DFT results

With r²SCAN, we obtain for Fe3O8Sr2Y in P4/mmm a volume of 12 Å³/atom. In experiments on it, the volume is 12.52 Å³/atom (diffraction).